Calculated properties

Compound	Space group	Case	measured	Functional	Result
CO2	Pa-3, #205	-	-	evGW0@r2SCAN	calculated bandgap 11.3 eV
Br4CsLi2Rb	Imm2, #44	[100]–[010] shear strain: +1.2%	-	DFT (r2SCAN)	strain energy 0.076 meV per atom; σ_shear 0.065 GPa
gamma-GaSe	-	+1% [11-20] uniaxial strain	unstrained GaSe (R3m): band gap 2.0 eV	r2SCANh	calculated bandgap 1.9 eV
SeTe2	P63mc, #186	-1.5% [0001] uniaxial strain	-	HSE06+D3	calculated direct band gap 0.888 eV; hole conductivity effective mass (directional harmonic mean) 0.275 m_0; strain energy 0.487 meV per atom; applied uniaxial stress (σ > 0 for tension) -0.306 GPa